DFT results

rhombohedral CdIn2GeO6 (space group R-3) | M06 | calculated energy band gap: 3.02 eV
cubic Cs2KAuF6 (space group Fm-3m), fixed Cs2KCuF6 cell | PBEsol (remark: doubtful: a missing or small moment may come from starting with too little spin, or none) | calculated energy band gap: 0.00 eV
orthorhombic YSc2AlN4 (space group Pmmm) | PBEsol | calculated energy band gap: 0.17 eV
hexagonal LaCuAs (space group P-6m2) | LDA | calculated energy band gap: 0.00 eV
orthorhombic Ca2BiSb2 (space group Immm), -2.4% isotropic strain within the (100) plane | rMS-RPBEl | calculated energy band gap: 0.00 eV
tetragonal RbInF2Cl2 (space group P4/mmm) | RS-DDH | calculated energy band gap: 6.64 eV
hexagonal ScCu2Sn3 (space group P6/mmm) | HSE06 | calculated energy band gap: 0.00 eV
monoclinic LiCd2Ti6C3 (space group Cm) | vdW-DF-C09 | calculated energy band gap: 0.00 eV
orthorhombic InAl3AsBi3 (space group Amm2), fixed InAl3AsSb3 cell | LDA | calculated energy band gap: 0.00 eV
cubic LiYAuIn (space group F-43m) | LDA | calculated energy band gap: 0.21 eV
cubic Mg2HfO4 (space group Fd-3m), pressure: 12 GPa | HSE06 | calculated energy band gap: 6.42 eV
Al5P2AsN2 (space group I-4m2), at 3 GPa | LDA | calculated energy band gap: 1.02 eV
orthorhombic MgGa2O4 (space group Cmcm) | r2SCANh | calculated energy band gap: 4.54 eV
tetragonal CdSb2 (space group P4_32_12) | HSE06 | calculated energy band gap: 1.16 eV
monoclinic InGaSSe2 (space group Cc), ε_biax = -1.5% in the (010) plane, all other strains zero | HSE06 | calculated energy band gap: 2.12 eV
A15 Fe (space group Pm-3n), -1.2% biaxial strain in the (001) plane | PBEsol+DMFT | calculated energy band gap: 0.00 eV [lab value: unstrained Fe (Im-3m): band gap 0 eV (a metal, no gap)]
alpha-quartz SiO2 (space group P3221), +1% uniaxial strain along [0001] | PBEsol | calculated energy band gap: 5.70 eV [lab value: unstrained SiO2 (quartz, P3121): band gap 9.0 eV (approximate)]
gamma-Sr2GeSe4 | HSE06 | calculated energy band gap: 2.78 eV [lab value: band gap 2.0 eV (optical)]
tetragonal CdAg2TiS4 (space group I-4), fixed MgAg2TiS4 cell | r²SCAN | calculated energy band gap: 1.30 eV
rhombohedral K4ZnSb2 (space group R-3m), +2% isotropic strain within the (10-10) plane | vdW-DF-cx | calculated energy band gap: 0.90 eV
monoclinic KZrPO5 (space group C2/c) | PBEsol | calculated energy band gap: 3.85 eV
trigonal Sn4TiS4Se6 (space group P3m1), pressure: 2 GPa | r2SCAN+D3(BJ) | calculated energy band gap: 0.41 eV
orthorhombic Ga3Al2AsSb4 (space group Imm2), +0.75% axial strain in the [010] direction | GW (G₀W₀@HSE06) | calculated energy band gap: 1.11 eV
trigonal Ca2SnTe3 (space group P-3m1) | TPSSh | calculated energy band gap: 1.77 eV
rhombohedral Sc2O3 (space group R-3), fixed In2O3 cell | DD-r2SCANH | calculated energy band gap: 6.64 eV [lab value: unstrained Sc2O3 (Ia-3): band gap 6.0 eV (approximate)]
trigonal Ti2Sn3S10 (space group P-3m1), fixed Hf2Sn3S10 cell | HSE06+D3(BJ) | calculated energy band gap: 1.20 eV
monoclinic Cd4Al2PNO4 (space group Cm) | DD-r2SCANH | calculated energy band gap: 1.49 eV
WRu (space group R3) | HSE06 | calculated energy band gap: 0.00 eV [lab value: WRu (phase not stated): band gap 0 eV (a metal, no gap)]
marcasite FeS2 (space group Pnnm), +0.75% isotropic strain within the (001) plane | HSE06 | calculated energy band gap: 2.28 eV
trigonal InGaAlAs3 (space group P3m1), uniaxial ε_[0001] = +3%, ε⊥ = 0 | SCAN0 | calculated energy band gap: 1.56 eV
monoclinic KRbMg3GeP4 (space group P2), -2.4% axial strain in the [001] direction | mBJ | calculated energy band gap: 1.66 eV
hexagonal AlNiP (space group P6_3/mmc) | LDA | calculated energy band gap: 0.00 eV